Calculated properties

When TaNbCo6 intermetallic (P4/mmm) is calculated with PBEsol, the density of states within about 0.4 eV of the Fermi level is 1.087 states/eV per atom and the energy of mixing from TaCo3 and NbCo3 in the Pm-3m structure is 0.179 meV/atom.
We ran vdW-DF-C09 on the point defect Ti(Ca) in calcium iridium platinum silicide (Ca2IrPt3Si4) (C222) (sublattice concentration 1/6) and found that its density of states within about 0.4 eV of the Fermi level is 0.412 states/eV per atom.
We ran r2SCAN+D3(BJ) on the point defect As(Se) (site 3 of 3) in PtTaSSe3 (P3m1) (sublattice concentration 1/12) and found that its density of states within about 0.4 eV of the Fermi level is 0.469 states/eV per atom.
When Ag substituting for Zn in Y2CuZnAs2O2 (P-4m2) (1 in 4) is calculated with HSE12, the density of states within about 0.4 eV of the Fermi level is 0.148 states/eV per atom.
We ran r²SCAN on the point defect Hf(Co) (q = 0) (site 4 of 4) in Mg3HfCo8 intermetallic (P3m1) (36 atoms per supercell) and found that its density of states within about 0.4 eV of the Fermi level is 0.772 states/eV per atom, its spin polarisation near the Fermi level is -48.79 %, its net spin moment of the cell is 33.29 μB and its largest spin moment on one atom is 1.841 μB.
When the point defect N(C) in Hf4C2SbTe (P-6m2) (sublattice concentration 1/8) is calculated with r²SCAN, the density of states within about 0.4 eV of the Fermi level is 0.302 states/eV per atom.
We ran LDA on SrNiCuSi (P-6m2) and found that its density of states within about 0.4 eV of the Fermi level is 0.490 states/eV per atom.
When the point defect Nb(Zr) in zirconium palladium germanide (Zr2Pd9Ge) (P4/mmm) (sublattice concentration 1/4) is calculated with TM (remark: doubtful: the average over energy may be far from the value at the Fermi level itself, and can even change the other way), the density of states within about 0.4 eV of the Fermi level is 0.362 states/eV per atom.
We ran optB86b-vdW on the point defect Si(Al) in L21 AlCo2Ta (sublattice concentration 1/8) and found that its density of states within about 0.4 eV of the Fermi level is 0.628 states/eV per atom, its spin polarisation near the Fermi level is -17.77 %, its net spin moment of the cell is 15.12 μB and its largest spin moment on one atom is 0.935 μB.
We ran LDA on Al substituting for Ge (site 4 of 8) in SnGe8Si (R3m) (1 in 24) and found that its density of states within about 0.4 eV of the Fermi level is 0.122 states/eV per atom.
When the point defect As(Si) in molybdenum nickel silicide (MoNi2Si2) (P4/mbm) (sublattice concentration 1/12) is calculated with r2SCAN+SOC, the density of states within about 0.4 eV of the Fermi level is 0.267 states/eV per atom.
When zirconium vanadium boride (ZrV2B2) (I4/mmm) is calculated with r2SCAN+SOC, the density of states within about 0.4 eV of the Fermi level is 0.495 states/eV per atom.
We ran rMS-RPBEl on the point defect Cu(Cd) (q = 0) in YbCu4Cd intermetallic (F-43m) (24 atoms per supercell) and found that its density of states within about 0.4 eV of the Fermi level is 0.473 states/eV per atom.
When the point defect Va(Cu) (q = 0) (site 3 of 3) in Ni2Cu5Al intermetallic (Pbam) (32 atoms per supercell) is calculated with r²SCAN, the density of states within about 0.4 eV of the Fermi level is 0.335 states/eV per atom.
When the point defect Ag(Pd) in strontium palladium arsenide (SrPdAs) (P63/mmc) (sublattice concentration 1/8) is calculated with WC (remark: doubtful), the density of states within about 0.4 eV of the Fermi level is 0.611 states/eV per atom.
We ran r²SCAN on lanthanum copper oxide (LaCuO3) (Imma) and found that its density of states within about 0.4 eV of the Fermi level is 0.244 states/eV per atom.
We ran HISS on P substituting for Se (site 2 of 2) in Zr3S3Se2Te (P3m1) (12.5% P) and found that its density of states within about 0.4 eV of the Fermi level is 0.057 states/eV per atom.
When δ-Al3Pd2 (P-3m1) is calculated with r2SCAN+rVV10, the density of states within about 0.4 eV of the Fermi level is 0.218 states/eV per atom.
We ran PBEsol on Ca2PtRhSi2 (P21/m) and found that its density of states within about 0.4 eV of the Fermi level is 0.524 states/eV per atom.
We ran PBEsol on the point defect Ni(Cu) in La2Rh3CuAl4 intermetallic (P-4m2) (sublattice concentration 1/4) and found that its density of states within about 0.4 eV of the Fermi level is 0.728 states/eV per atom.
When L12 Pd3Fe is calculated with optB86b-vdW, the density of states within about 0.4 eV of the Fermi level is 1.093 states/eV per atom, the spin polarisation near the Fermi level is -51.97 % and the largest spin moment on one atom is 3.240 μB. In the lab, it shows an ordered moment of 2.73 μB (ordered AuCu3 type, for Fe).
We ran r²SCAN on Co2NiAl3 (P4/mmm) and found that its density of states within about 0.4 eV of the Fermi level is 0.514 states/eV per atom.
We ran HISS+SOC on tantalum niobium vanadium nitride (TaNb2VN4) (P-6m2) (remark: doubtful: the average over energy may be far from the value at the Fermi level itself, and can even change the other way) and found that its density of states within about 0.4 eV of the Fermi level is 0.041 states/eV per atom.
When the point defect C(i) (q = 0) in CrTi4CN4 (R3m) (40 atoms per supercell) is calculated with r²SCAN, the density of states within about 0.4 eV of the Fermi level is 0.335 states/eV per atom, the spin polarisation near the Fermi level is -6.13 % and the largest spin moment on one atom is 2.425 μB.